{"compound": "Lu2TaO4(AsO4)", "space_group": "I-4, #82", "system": "gap: HSE06, wavelength: 589, thickness: 500", "method": "r²SCAN with independent particles and HSE06's gap, at 589 nm", "refractive index n at 589 nm (below the direct band gap)": 2.02, "Δn at 589 nm (for hν < direct Eg)": 0.073}
{"compound": "KPd2As2", "space_group": "I4/mmm, #139", "method": "r2SCAN", "total magnetic moment per atom [μ_B/atom]": 0.00}
{"compound": "KNiO2", "space_group": "I-42d, #122", "method": "r2SCAN", "site magnetic moment (max.) [Bohr magnetons]": 1.66, "saturation magnetic polarisation Js [T]": 0.00, "energy advantage of parallel spin alignment over the best alternative arrangement [meV per magnetic atom]": -186.7}
{"compound": "CuCdF4", "space_group": "I4/mcm, #140", "method": "r2SCAN", "cell volume per atom [Å^3/atom]": 12.2, "measured": "volume 12.21 Å³/atom (293 K, diffraction)"}
{"compound": "CaMnGe", "space_group": "P4/nmm, #129", "method": "r2SCAN", "site magnetic moment (max.) [Bohr magnetons]": 3.91, "saturation magnetic polarisation Js [T]": 0.00, "measured": "ordered moment 3.8 μB (powder, for Mn, neutron diffraction)"}
{"compound": "CdAl3P3Se", "space_group": "P3m1", "method": "DD-RSH-CAM with spin-orbit coupling", "calculated bandgap energy [eV]": 2.75}
{"compound": "Ba", "space_group": "Fm-3m", "method": "r2SCAN", "heat of formation [eV per atom]": 0.03}
{"compound": "Cs4EuSi2Se6", "space_group": "C2, #5", "method": "PBE", "site magnetic moment (max.) [Bohr magnetons]": 6.88, "saturation magnetic polarisation Js [T]": 0.17, "energy advantage of parallel spin alignment over the best alternative arrangement [meV per magnetic atom]": 0.0}
{"compound": "Cs3NiCl5", "space_group": "I4/mcm, #140", "method": "PBE", "cell volume per atom [Å^3/atom]": 36.6}
{"compound": "lead sulphide", "space_group": "P63/mmc, #194", "method": "PBE", "calculated density [g cm⁻³]": 6.02, "energy relative to competing phases [meV per atom]": 75, "atomisation energy per atom [eV per atom]": 3.48, "measured": "PbS (Fm-3m): cohesive energy 574.2 kJ/mol (298.15 K, atomisation enthalpy at 298 K); PbS (phase not stated): density 7500 kg/m³ (cubic)"}
{"compound": "Cs2BaHgCl6", "space_group": "Fm-3m, #225", "method": "r²SCAN+rVV10", "cell volume per atom [Å^3/atom]": 34.9}
{"compound": "K2NbCl4F2", "space_group": "C2/m, #12", "method": "r²SCAN+rVV10", "calculated smallest valence-to-conduction band separation at the same k-point [eV]": 1.29}
{"compound": "LiLuZnWO6", "space_group": "R3, #146", "method": "r2SCAN", "heat of formation [eV per atom]": -2.59}
{"compound": "HfTi2Mo2", "space_group": "R-3m, #166", "method": "PBE", "total magnetic moment per atom [μ_B/atom]": 0.00}
{"compound": "SrCuTeF", "space_group": "P4/nmm", "method": "r²SCANh", "cell volume per atom [Å^3/atom]": 20.7}
{"compound": "Li3Co2RuO6", "space_group": "C2/m, #12", "method": "r²SCAN+U", "calculated density [g cm⁻³]": 5.03, "energy relative to competing phases [meV per atom]": 2}
{"compound": "Heusler ScNi2Sn", "space_group": "Fm-3m", "method": "r2SCAN", "total magnetic moment per atom [μ_B/atom]": 0.00}
{"compound": "ErRh2Si", "space_group": "Cmcm", "method": "PBE", "shear modulus μ [GPa]": 47.5, "modulus of elasticity in tension [GPa]": 129}
{"compound": "Zr5AgSb3", "space_group": "P63/mcm, #193", "method": "r2SCAN", "calculated bandgap energy [eV]": 0.00}
{"compound": "BaLaFe2O6", "space_group": "P4/mmm", "method": "r2SCAN", "total magnetic moment per atom [μ_B/atom]": 0.00}
{"compound": "gallium orthotantalate", "space_group": "C2/m, #12", "method": "r²SCANh", "heat of formation [eV per atom]": -2.70}
{"compound": "KFeSe2", "space_group": "C2/c, #15", "system": "transition: Néel", "method": "r²SCAN linear response", "Weiss temperature from linear-response exchange parameters [K]": -2045, "linear-response magnon bandwidth W [meV]": 216, "spin-wave velocity vsw from linear-response theory [km/s]": 92.7}
{"compound": "Co7Pt", "space_group": "P-6m2, #187", "method": "PBE", "total magnetic moment per atom [μ_B/atom]": 1.50}
{"compound": "KNa3SiO4", "space_group": "P-1, #2", "method": "r2SCAN", "cell volume per atom [Å^3/atom]": 13.2}